First-principles data

According to HSE06 hybrid DFT, orthorhombic Pca2_1 Hf0.5Zr0.5O2:Y (6.25% of cation sites) with compensating vacancies on 1.56% and additional uncompensated vacancies on 1.56% of the O sites (0 GPa, Hf15Zr15Y2O62 quasirandom supercell, single configuration) (remark: not checked against measurements) has a calculated bandgap energy (counting any defect levels) of 2.0 eV.
At the optB88-vdW//rev-vdW-DF2 level, C2H5 overlayer on Rh(111) (A = 1.01 nm²) shows an adsorbate formation energy averaged over the layer, 1.0 nm⁻², with chemical potentials set by CH4(g) and H2(g) of 0.91 eV, an adsorbate formation energy averaged over the layer, 2.0 nm⁻², with chemical potentials set by CH4(g) and H2(g) of 0.90 eV, an adsorbate formation energy averaged over the layer, 3.0 nm⁻², with chemical potentials set by CH4(g) and H2(g) of 0.89 eV, an adsorbate formation energy averaged over the layer, 4.0 nm⁻², with chemical potentials set by CH4(g) and H2(g) of 0.88 eV, an adsorbate formation energy averaged over the layer, 5.0 nm⁻², with chemical potentials set by CH4(g) and H2(g) of 0.94 eV and an adsorbate formation energy averaged over the layer, 6.0 nm⁻², with chemical potentials set by CH4(g) and H2(g) of 1.06 eV.
At the r2SCAN+rVV10 level, one Fe atom on suspended graphene containing a single C vacancy (as adsorbed) (remark: this method missed its lab check) shows a distance of the atom from the monolayer mid-plane of 1.11 angstrom.
At the r2SCAN+rVV10 level, polar orthorhombic (Pca21) Hf0.5Zr0.5O2 with Si on 6.25% of the cation sites (clamped to the polar phase's (001) plane at +2% biaxial strain, in its own lowest orientation, one quasi-random Hf15Zr15Si2O64 cell) shows an effective coordination number of O of 2.9 and an average first-shell bond length of O of 2.077 angstrom.
According to r2SCAN on r2SCAN+rVV10 geometries, 2H-MoSe2 (space group P63/mmc) doped with 2.0×10²¹ cm⁻³ vanadium occupying 12.5% of the molybdenum sites (neutral impurities arranged periodically in the bulk layered host, at the pure host's r2SCAN+rVV10 lattice constants) (remark: the same calculation in HSE06 missed its lab check) has a SOC-induced change in optical effective mass (undoped host, rigid bands, same hole concentration) of 5 %.
At the DFT (PBEsol) level, polar Pca2₁ HfO2 with cation-site fractions of 12.5% La and 12.5% Ta (0 GPa, Hf24La4Ta4O64 quasirandom supercell, single configuration) (remark: not checked against measurements; the polar phase is strongly distorted) shows a direction-averaged optical permittivity of 5.17.
According to LAK on r2SCAN geometries, a Zn atom (bonded to 3 O at 1.88 to 1.93 Å) in amorphous mixed oxide of indium, gallium and zinc in the atomic proportions 5:1:6 (undefected host, quenched structure no. 1) (remark: such values missed their lab check; a learned potential made the glass) has a ⁶⁷Zn quadrupole coupling C_Q (eQV_zz/h) of 52.2 MHz.
At the HSE06 on r2SCAN+rVV10 geometries level, a freestanding (001)-oriented ZrO2 thin film 8 cation layers thick, cut from the ferroelectric orthorhombic Pca2_1 phase (c is the polar axis, no adsorbates, in-plane lattice allowed to relax, areas and surface polarity labels refer to the as-cut slab) (remark: not checked against measurements) shows an E(parent bulk) − E(monoclinic P21/c bulk) of 62.7 meV per cation.
According to rev-vdW-DF2, CrB-type AlHf [#63] has a ΔHf of -0.4 eV/atom. Experimentally, AlHf (Cmcm) has a formation enthalpy of -79.79 kJ/mol (direct synthesis calorimetry).
At the optB88-vdW//rev-vdW-DF2 level, the reaction 8 AlH3(N(CH3)3)(g) + RuCl2(CO)3(g) → RuAl6(s) + 2 AlCl(g) + 8 N(CH3)3(g) + 3 CO(g) + 12 H2(g) (remark: this method missed its lab check, putting depositions too far uphill) shows an electronic energy change of the reaction, ΔE of 2.16 eV, a reaction free energy at 200 °C with each gas at 1 bar of -8.09 eV, a reaction free energy at 300 °C with each gas at 1 bar of -10.06 eV and a reaction free energy at 400 °C with each gas at 1 bar of -12.04 eV.
According to r2SCAN meta-GGA, a Hf atom (bonded to 7 O at 2.06 to 2.76 Å; 4.0 Å into the amorphous HfO2 from the electrode's outer plane) in a stack of amorphous HfO2 between Pt(111) electrodes (remark: one small model of the interface; the stack has a lower, rebuilt form) has a topological (Bader) charge of Hf in the ground state of 2.71 e and an electron gain Δn at the core-hole site (bands within ~1 eV of EF) of 0.04.
According to ωB97M-V//ωB97X-D3(BJ), the gas-phase DEA reaction AsH2(SiH3) + e⁻ → AsH(SiH3) + H⁻ (remark: not checked against measurements) has a 0 K thermochemical threshold energy of 2.31 eV.
According to PBE0-D3(BJ)/SMD//B3LYP-D4 with no outer waters, the aqueous equilibrium [B(OH)4]⁻ + C4H6O6 ⇌ [B(C4H4O6)(OH)2]⁻ + 2 H2O (ligand, in any protonation state: L-tartrate) (remark: not checked against measurements, and ωB97M-V/SMD's mean absolute error on binding constants is 8.1 log units) has a common logarithm of the reaction equilibrium constant at 25 °C of 11.3.
According to transition-state theory on ωB97M-V//r2SCAN+rVV10, the reaction aniline → NHPh* + H* (by N-H scission) on amorphous Ta2O5 with 4.7 OH per nm² (1.27 nm² cell, gas at 10 Pa) (remark: r2SCAN+rVV10 missed its lab check on sticking probabilities; one patch of a glass that a learned potential made; the slab has a lower form; with estimated vibrations) has a log10(k/s⁻¹) from the adsorbed state at 250 °C of -0.8.
According to rev-vdW-DF2, AlH2Br adsorbed on W(110) (remark: this method missed its lab check on binding energies; some starts fell apart, so it may be short-lived) has a ΔG_ads (harmonic approximation, 200 °C, 10 Pa) of -2.12 eV, a ΔG_ads (harmonic approximation, 300 °C, 10 Pa) of -1.87 eV and a ΔG_ads (harmonic approximation, 400 °C, 10 Pa) of -1.61 eV.
At the HSE06 on r2SCAN geometries level, the O atom (of those within 4 Å) whose 1s level changes most at an O vacancy (charge +2) in amorphous mixed oxide of indium, gallium and zinc in the atomic proportions 1:3:6 (remark: such values missed their lab check; a learned potential made the glass; some sites aren't minima in HSE06; some sites include a lasting rearrangement of the glass) shows a size of the quadrupole coupling C_Q of ¹⁷O (mean over the 4 sites where it's bonded to 1 In, 1 Ga and 2 Zn) of 2.87 MHz.